Calculated properties

With GGA-PBE, we obtain for hexagonal Gd2O3 [P-3m1] a bulk modulus of 134 GPa. Experimentally, Gd2O3 (cubic C-type, Ia-3) has a bulk modulus of 118 GPa (Birch-Murnaghan fit with free pressure derivative 13.9, uncertainty 21 GPa, high-pressure XRD).
With LDA, we obtain for AgNaTe [P4/nmm, No. 129] a bulk modulus of 38 GPa.
With GGA-PBE, we obtain for MgCdGa4O8 [F-43m] a bulk modulus of 158 GPa.
Calculations on Sb4Si3 [P63, No. 173] with SevenNet-0 (machine-learned potential) yield a bulk modulus of 34 GPa.
With SevenNet-0 (machine-learned potential), we obtain for O5RbTa2 [Cmmm, No. 65] a bulk modulus of 164 GPa.
Calculations on CsCl-type LiPd with GGA-PBEsol yield a bulk modulus of 87 GPa.
With SevenNet-0 (machine-learned potential), we obtain for Ni3O6S [R3, No. 146] (remark: not the ground state) a bulk modulus of 174 GPa.
With PET-MAD-S 1.6 (machine-learned potential), we obtain for BeS2SeZn2 [Imm2, No. 44] a bulk modulus of 75 GPa.
With GGA-PBE, we obtain for ordered Si0.5Sn0.5 [Imm2, No. 44] a bulk modulus of 51 GPa.
With WC, we obtain for zinc-blende CZr a bulk modulus of 158 GPa. Experiment gives CZr (Fm-3m) a bulk modulus of 220 GPa (single crystal, 298 K).
With GGA-PBE, we obtain for Se3W [P6/mmm, No. 191] a bulk modulus of 57 GPa.
With MACE-MPA-0 (machine-learned potential), we obtain for CMoSiW [P3m1, No. 156] a bulk modulus of 232 GPa.
With LDA, we obtain for ordered SnS0.5Se0.5 [P4/mmm, No. 123] a bulk modulus of 62 GPa.
With CHGNet 0.3.0 (machine-learned potential), we obtain for rock-salt HgS [Fm-3m, No. 225] (in the unit cell of CdS) a bulk modulus of 92 GPa. Experiment gives HgS (P3221) a bulk modulus of 19.4 GPa (powder, high-pressure X-ray diffraction to 20 GPa).
Calculations on CoRuSi4 [R-3m, No. 166] with PET-OMat-S (machine-learned potential) yield a bulk modulus of 159 GPa.
With EAM (force field), we obtain for L12 FePt3 (remark: not the ground state) a bulk modulus of 275 GPa.